Zr₃Ta₄C₇ [R3m], (0001) plane strained biaxially by -3%; r²SCAN; average DOS within approximately ±0.4 eV of the Fermi level: 0.250 states/eV per atom; strain energy Es: 42.92 meV per atom; half-trace of the in-plane stress tensor (compression negative): -19.99 GPa
Mg₂Hf₂SbAs [Cmcm]; HSE; average DOS within approximately ±0.4 eV of the Fermi level: 0.362 states/eV per atom
Hg₄SeS [R3̄m], with the lattice vectors of In₄SeS; HSE; average DOS within approximately ±0.4 eV of the Fermi level: 0.295 states/eV per atom
AgGe₂Te₃ [C2/c]; mBEEF; average DOS within approximately ±0.4 eV of the Fermi level: 0.444 states/eV per atom
IrCo₆Ti₅ [Cmmm], with the lattice vectors of IrCo₆Ni₅; r²SCAN; average DOS within approximately ±0.4 eV of the Fermi level: 1.031 states/eV per atom
Ru₂Cu₃PtAl₆ [P4/mmm]; GGA-PBEsol; average DOS within approximately ±0.4 eV of the Fermi level: 0.284 states/eV per atom; arithmetic mean of the Voigt and Reuss shear moduli: 71.39 GPa; modulus of elasticity (Hill average): 187.5 GPa; elastic stiffness coefficient c11: 230.4 GPa; elastic stiffness coefficient c12: 129.2 GPa; elastic stiffness coefficient c13: 144.5 GPa
CoPt₂ [Immm], parallel spin configuration; GGA-PBEsol; average DOS within approximately ±0.4 eV of the Fermi level: 1.182 states/eV per atom; spin polarization near the Fermi level: -33.38 %; largest local spin magnetic moment μ_spin: 1.908 Bohr magnetons
SiSeS [P4/mbm]; HISS+SOC; average DOS within approximately ±0.4 eV of the Fermi level: 0.077 states/eV per atom
TaW₄MoC₆ [P3m1], with the lattice vectors of TaW₄MoN₆; r²SCAN; average DOS within approximately ±0.4 eV of the Fermi level: 0.264 states/eV per atom
VBr₃ [C2/m], ferromagnetic (100) planes stacked antiferromagnetically; rVV10; average DOS within approximately ±0.4 eV of the Fermi level: 0.798 states/eV per atom; largest local spin magnetic moment μ_spin: 1.822 Bohr magnetons
LaSc₂O₄ [Cmcm]; vdW-DF-cx; average DOS within approximately ±0.4 eV of the Fermi level: 0.275 states/eV per atom
L10 NiFe; WC (remark: not the ground state); average DOS within approximately ±0.4 eV of the Fermi level: 1.244 states/eV per atom; largest local spin magnetic moment μ_spin: 2.310 Bohr magnetons; vs measured: NiFe (alloy, Fm-3m): ordered moment = 2.6 μB (for Fe, neutron diffuse scattering)
TiIrO4 [P-421m]; r²SCAN; average DOS within approximately ±0.4 eV of the Fermi level: 0.350 states/eV per atom; energy relative to the ordered I41md structure: -11.31 meV per atom
AuIn₂ [Pnma], (010) plane strained biaxially by -2%; r²SCAN; average DOS within approximately ±0.4 eV of the Fermi level: 0.381 states/eV per atom; half-trace of the in-plane stress tensor (compression negative): -1.321 GPa
C₂₀H₂₀F₆O₄PS₁₂ [P1̄], at 6 GPa; vdW-DF2; average DOS within approximately ±0.4 eV of the Fermi level: 0.060 states/eV per atom
Mg₂ScNi₉ [R3̄m], (0001) plane strained biaxially by +2%; GGA-PBEsol; average DOS within approximately ±0.4 eV of the Fermi level: 1.088 states/eV per atom; spin polarization near the Fermi level: -16.02 %; largest local spin magnetic moment μ_spin: 0.221 Bohr magnetons; strain energy Es: 8.592 meV per atom; half-trace of the in-plane stress tensor (compression negative): 5.628 GPa
Nb6Pd7 [R-3m]; AM05; average DOS within approximately ±0.4 eV of the Fermi level: 1.071 states/eV per atom
HfZr₅C₆ [C2/m], (100) plane strained biaxially by +1.5%; r²SCAN; average DOS within approximately ±0.4 eV of the Fermi level: 0.140 states/eV per atom; strain energy Es: 9.108 meV per atom; half-trace of the in-plane stress tensor (compression negative): 7.381 GPa
WPo₃Se₈ [R3̄m]; DFT-LDA (remark: doubtful: the average over energy may be far from the value at the Fermi level itself, and can even change the other way); average DOS within approximately ±0.4 eV of the Fermi level: 0.363 states/eV per atom
La₄Pd₃Rh [P1̄]; GGA-PBEsol; average DOS within approximately ±0.4 eV of the Fermi level: 0.693 states/eV per atom
C₁₂H₁₆Cl₂AuN₄O₈ [P1̄]; HSE06+D3(BJ); average DOS within approximately ±0.4 eV of the Fermi level: 0.066 states/eV per atom
Ta₄Al₂CN [P3̄1m]; GGA-PBEsol; average DOS within approximately ±0.4 eV of the Fermi level: 0.377 states/eV per atom; energy relative to the ordered P3̄m1 structure: 1.758 meV per atom
Ru₅Rh [C2/m], (001) plane strained biaxially by -2.4%; HSE; average DOS within approximately ±0.4 eV of the Fermi level: 0.669 states/eV per atom
La4AgS7 [C2/m], +2.4% biaxial strain in the (010) plane, other dimensions held; HSE (remark: doubtful: a missing or small moment may come from starting with too little spin, or none); average DOS within approximately ±0.4 eV of the Fermi level: 0.037 states/eV per atom